DFT results

chalcopyrite-type zinc silicon phosphide by PBE0 -> formation energy -0.40 eV per atom [lab value: formation enthalpy -123.9 kJ/mol]
anatase titanium dioxide by r²SCAN+D4 -> formation energy -3.38 eV per atom [lab value: formation enthalpy -938.7 kJ/mol, or -3.243 eV/atom (anatase, 298.15 K)]
cubic CdO (cadmium oxide) [Fm-3m, no. 225] by optB88-vdW -> formation energy -1.22 eV per atom [lab value: formation enthalpy -258.2 kJ/mol (fcc, 298 K)]
A15 Zr3Au [Pm-3n] by r²SCAN+rVV10 -> formation energy -0.38 eV per atom
carlinite (thallium(I) sulfide) by PBE0 -> formation energy -0.39 eV per atom [lab value: Tl2S (R-3): formation enthalpy -97.1 kJ/mol, or -0.335 eV/atom (298 K)]
monoclinic strontium chromate by r²SCAN -> formation energy -2.55 eV per atom [lab value: formation enthalpy -1435 kJ/mol (monoclinic)]
orthorhombic SrGa2S4 (strontium thiogallate) [Fddd, no. 70] by PBE+D3 -> formation energy -1.24 eV per atom
t-sodium thioantimonate by HSEsol -> formation energy -0.87 eV per atom
orthorhombic Sr(N3)2 (strontium azide) [Fddd, no. 70] by RPBE -> formation energy -0.03 eV per atom [lab value: formation enthalpy 8.8 kJ/mol (298 K)]
MnP-type platinum monogermanide [Pnma, no. 62] by HSE -> formation energy -0.57 eV per atom [lab value: formation enthalpy -90.79 kJ/mol (direct synthesis calorimetry)]
cubic Laves phase ZrMo2 by vdW-DF2 -> formation energy -0.14 eV per atom [lab value: formation enthalpy -17.4 kJ/mol, or -0.06011 eV/atom (powder, high-temperature direct synthesis calorimetry)]
Ti4O7 [P-1] by HSE -> formation energy -3.14 eV per atom [lab value: formation enthalpy -3404.5 kJ/mol (single crystal, 298.15 K, 3rd law equilibria)]
orthorhombic CrC6O6 (chromium hexacarbonyl) [Pnma, no. 62] by GGA-PBE -> formation energy -0.77 eV per atom
tetragonal Rh2VSn [I4/mmm, no. 139] by BEEF-vdW -> formation energy -0.41 eV per atom
monoclinic Ba2V4Te3O18 [C2/c, no. 15] by r²SCAN+rVV10 -> formation energy -2.30 eV per atom
chalcopyrite lithium gallium telluride by vdW-DF-cx -> formation energy -0.57 eV per atom
B2 IrAl [Pm-3m] by r²SCAN-L -> formation energy -0.95 eV per atom [lab value: formation enthalpy -185.5 kJ/mol (powder, direct synthesis calorimetry)]
β-brass (CuZn) [Pm-3m, no. 221] by AM05 -> formation energy -0.10 eV per atom [lab value: formation enthalpy -23 kJ/mol, or -0.12 eV/atom]
ω-tungsten diboride by PBE+D3 -> formation energy -0.38 eV per atom
B1 hafnium nitride by r²SCANh -> formation energy -1.88 eV per atom [lab value: formation enthalpy -369.3 kJ/mol, or -1.914 eV/atom (298 K)]
AlB2-type tantalum diboride, r2SCAN-optimized structure by RPA -> formation energy -0.66 eV per atom [lab value: formation enthalpy -52 kcal/mol (AlB2 type, 298 K)]
cubic LaB6 (lanthanum hexaboride) [Pm-3m, no. 221] by r²SCAN0 -> formation energy -0.64 eV per atom [lab value: formation enthalpy -400.4 kJ/mol (298 K, solution calorimetry in Pt)]
Ni3Sn-type LaAl3 [P63/mmc] by SCAN -> formation energy -0.48 eV per atom [lab value: formation enthalpy -176 kJ/mol (powder, direct calorimetry)]
omeiite (OsAs2) [Pnnm, no. 58] by HSE06+D3 -> formation energy -0.43 eV per atom